First-principles data

tetragonal CaTiO3 perovskite, under uniaxial strain of +0.75% in the [110] direction by CAM-B3LYP => calculated band gap 6.87 eV [lab value: unstrained CaTiO3 (orthorhombic perovskite, Pnma): band gap 3.46 eV]
Fe3Si (Fm-3m), -1.2% uniaxial strain along [001] by PBEsol+DMFT => calculated band gap 0.00 eV [lab value: unstrained Fe3Si (Fm-3m): band gap 0 eV (metallic, no gap)]
NiSi (C2/m, #12), same cell size and shape as NiGe by HSE06 => calculated band gap 0.00 eV [lab value: unstrained NiSi (Pnma): band gap 0 eV (metallic, no gap)]
C3H12GaN (R3m, #160), external pressure of 4 GPa by HSE06+D3 => calculated band gap 6.70 eV
VSn4 (I-42m, #121) by optPBE-vdW => calculated band gap 0.00 eV
SnC2N2Se2 (P-1, #2), external pressure of 2 GPa by rev-vdW-DF2 => calculated band gap 2.00 eV
hexagonal Sb2Te (P-3m1, #164), under uniaxial strain of -3% in the [11-20] direction by rVV10 => calculated band gap 0.00 eV
Sr2Sc2O5 (Pbam), at 6 GPa by ωB97X => calculated band gap 9.49 eV
Sm2ZnSi (P4/mmm, #123) by HSE06 => calculated band gap 0.00 eV
HfZr2S2Te4 (Cm), -1.2% biaxial strain in the (001) plane by r²SCAN+D3(BJ) => calculated band gap 0.00 eV
MnAl (P4/mmm, #123), parallel spin alignment by HSEsol => calculated band gap 0.00 eV
Cs2Rb2HgSb2 (R-3m, #166), biaxially strained by +2% in the (0001) plane by GLLB-SC => calculated band gap 2.44 eV
La2PbZrO6 (R3, #146) by HSE06 => calculated band gap 4.21 eV
AgInSe2 (P42/m, #84), under uniaxial strain of +0.5% in the [100] direction by PBEsol => calculated band gap 1.99 eV [lab value: unstrained AgInSe2 (I-42d): band gap 1.2 eV (powder, optical band gap)]
Pb4Sn3Te7 (R3m, #160) by r2SCAN => calculated band gap 0.63 eV
Ba5SrTi4O14 (Amm2, #38), external pressure of 4.5 GPa by HSE06 => calculated band gap 3.45 eV
Nb2Pt (P4/nmm, #129) by optB86b-vdW => calculated band gap 0.00 eV [lab value: Nb2Pt (P42/mnm): band gap 0 eV (a metal, no gap)]
Se2S (P1, #1), (001)-plane biaxial strain: -3.6%, cell clamped out of plane by TASK => calculated band gap 2.12 eV
NiAs-type ScTe (P63/mmc, #194) by HSE12s => calculated band gap 0.00 eV
SrNb2O6 (P-31m, #162), (0001)-plane biaxial strain: -2.4%, cell clamped out of plane by HSE06 => calculated band gap 5.46 eV [lab value: unstrained SrNb2O6 (P21/c): band gap 4.18 eV (powder, UV-vis diffuse reflectance absorption edge)]
TiNi2Zn (P4/mmm, #123) by LDA => calculated band gap 0.00 eV
PrMnSi (P4/nmm, #129) by r²SCAN+SOC (remark: 4f levels left out) => calculated band gap 0.00 eV
CdSnAs2 (Ama2, #40) by LDA => calculated band gap 0.00 eV [lab value: CdSnAs2 (I-42d): band gap 0.26 eV]
2H-WSSe by r2SCAN => calculated band gap 0.00 eV [lab value: WSSe (P3m1): optical gap 1.9 eV (film, 1 layer, 0 K, photoluminescence)]